MgLaAlO4 (I4mm) was studied in DFT (PBE), where its average volume per atom equals 12.3 Å^3/atom.
Sr₂TiSnO₆ (Fm3̄m) was studied in WC, where its theoretical Eg equals 3.18 eV.
ZrTi₂TaSi₈ (C222) was studied in DFT (r2SCAN), where its ΔEf equals -0.48 eV atom⁻¹.
tetragonal Cu₂S (-0.5% uniaxial strain along [110]) was studied in r2SCAN+D3(BJ)-ATM, where its theoretical smallest direct gap equals 1.172 eV. Experiment gives Cu2S (γ (chalcocite), P21/c) a smallest direct gap of 1.7 eV (film, 300 K, transmission and reflection).
Within PBE0, 2H-GaP (+1.8% shear strain between [0001] and [11-20]) is found to have a theoretical Eg of 2.86 eV. Measurements on GaP (P63mc) find a band gap of 2.19 eV (nanostructure, film, 10 K, photoluminescence excitation).
SnC₂O₆ (C222) was studied in RPBE, where its directional harmonic mean hole mass ⟨1/mh*⟩⁻¹ equals 2.614 m_0.
L10 FePd (P4/mmm) was studied in MACE-MPA-0 (machine-learned potential), where its average volume per atom equals 14.0 Å^3/atom.
ReSSe (P6̄m2) was studied in PBE+D3(BJ), where its minimum optical phonon frequency ω_min at the Γ point (imaginary modes negative) equals 28.63 cm-1.
Within DFT (PBE), Ba₂FeTaO₆ (P4/mmm) (spins alternating (001) planes) is found to have a density of states N(E) averaged over approximately EF ± 0.4 eV of 0.185 states/eV per atom, a largest local magnetic moment (spin contribution) of 3.586 μB and a relative energy vs. the run started from ferromagnetic order of -10.15 meV per Fe atom.
Within DFT (PBEsol), RbKAs₂F₁₂ (P1̄) (+0.8% biaxial strain in the (001) plane) is found to have a theoretical smallest direct gap of 5.330 eV.
Within DFT (PBE), CaMoO₃ (Pm3̄m) (at 20 GPa) is found to have an average volume per atom of 11.3 Å^3/atom. When CaMoO3 (Pnma) at ambient pressure is measured, the volume is 11.84 Å³/atom (diffraction).
Within PET-OMat-S (machine-learned potential), Cd2Hg6S5Se3 (P3m1) is found to have a G_Hill of 16.00 GPa, a VRH Young's modulus of 43.07 GPa, a single-crystal elastic constant C11 of 68.90 GPa, a single-crystal elastic constant C12 of 38.42 GPa, a single-crystal elastic constant C13 of 31.11 GPa and a single-crystal elastic constant C33 of 79.26 GPa.
Sn₄SSe₃ (Pm) was studied in rev-vdW-DF2, where its theoretical smallest direct gap equals 0.762 eV. As measured, Sn4SSe3 (alloy, Pnma) has a band gap of 0.99 eV (77 K).
Within PBE+D3(BJ), BaB₆ (Pm3̄m) (-3.6% biaxial strain in the (110) plane) (remark: without LO-TO splitting) is found to have a maximum zone-center phonon frequency (no LO-TO splitting) of 1228 cm-1.
An ultrathin sheet of Hf₂ZrS₂Se₄ (+2.25% uniaxial strain in its plane, at right angles to a shortest lattice vector, other dimensions held) was studied in r2SCAN+rVV10, where its directional harmonic mean hole mass ⟨1/mh*⟩⁻¹ equals 0.229 m_0.
Within PBEsol+SOC, LaGa₂ (P6/mmm) (on the lattice of LaCu2) is found to have a density of states N(E) averaged over approximately EF ± 0.2 eV of 0.575 states/eV per atom and a ⟨vF⟩ of 4.464 10⁵ m/s.
HgMg2SeTe2 (P3m1) was studied in SevenNet-l3i5 (machine-learned potential), where its single-crystal elastic constant C44 equals 12.08 GPa.
Within DFT (PBEsol), CsRbBi2F8 (P2/m) (-1% biaxial strain in the (010) plane) is found to have a theoretical Eg of 4.52 eV.
Within DFT (PBE), ScMn₂ (P6₃/mmc) is found to have a theoretical Eg of 0.00 eV.
Within DFT (r2SCAN), Mo₂SeTe₃ (P3m1) (remark: doubtful: it includes the strain energy of another functional's geometry) is found to have a ΔEf of -0.41 eV atom⁻¹.
Cs₂NaInI₆ (P4/mmm) (at 0.5 GPa) was studied in DFT (PBEsol), where its unit-cell parameter a equals 5.951 Å, its unit cell dimension c equals 11.85 Å, its calculated density equals 4.611 g/cm3, its mean nearest-neighbour distance equals 3.110 Å, its shortest bond length from In to its first coordination sphere equals 2.779 Å and its largest In–ligand distance in the first coordination shell equals 2.976 Å.
Within DFT (PBE), HfCoNiSi₂ (I4̄m2) (+1.5% biaxial strain in the (100) plane) is found to have a magnetization M of 0.15 μB/atom.
Within rigid-ion Morse (force field), MgZn₅O₆ (P3m1) (-2% uniaxial strain along [1-100]) is found to have an E_strain of 1.463 meV/atom and a longitudinal stress in uniaxial tension (+) or compression (−) of -1.957 GPa.
Ge₂SSe (R3m) was studied in HSE06@PBE, where its theoretical Eg equals 0.26 eV. When Ge2SSe (alloy, Pnma) is measured, the band gap is 1.28 eV (optical absorption).
Within rigid-ion Morse (force field), Zr₃GeO₈ (Pmmm) is found to have a G_Hill of 110.9 GPa, a VRH Young's modulus of 292.4 GPa, a Poisson's ratio νH in the Hill approximation of 0.318, a longitudinal wave velocity of the polycrystalline aggregate of 8.729 km/s, an aggregate shear-wave velocity VS of 4.509 km/s and a θD^el of 655.9 K.
Ge₂SbGaTe₅ (P3m1) (-1.5% biaxial strain in the (0001) plane) was studied in rev-vdW-DF2, where its unit-cell parameter a equals 4.132 Å, its unit cell dimension c equals 16.99 Å, its calculated density equals 6.443 g/cm3, its mean nearest-neighbour distance equals 2.910 Å, its shortest bond length from Ge to its first coordination sphere equals 2.909 Å and its largest Ge–ligand distance in the first coordination shell equals 2.995 Å.
Within DFT (PBEsol), Cs₂AgInI₆ (P4/mmm) is found to have a density of states N(E) averaged over approximately EF ± 0.2 eV of 0.143 states/eV per atom.
Within DFT (PBE), orthorhombic ZnSnN₂ (Pna2₁) is found to have a ΔEf of 0.06 eV atom⁻¹.
Within DFT (LDA), Ta₂WMoS₈ (Pmm2) is found to have a ΔEf of -1.20 eV atom⁻¹.
MgO (Fm-3m) (at 20 GPa) was studied in DFT (PBEsol), where its average volume per atom equals 8.4 Å^3/atom. Measurements on MgO (Fm-3m) at ambient pressure find a volume of 9.34 Å³/atom (diffraction).
Within MS2, rock-salt GeS is found to have a bulk modulus K of 70 GPa. When GeS (alpha-SnS type, Pnma) is measured, the bulk modulus is 40.7 GPa.
SbVS₄ (P6̄m2) was studied in DFT (LDA), where its density of states N(E) averaged over approximately EF ± 0.2 eV equals 0.682 states/eV per atom, its spin polarization near the Fermi level equals -19.81 % and its largest local magnetic moment (spin contribution) equals 0.467 μB.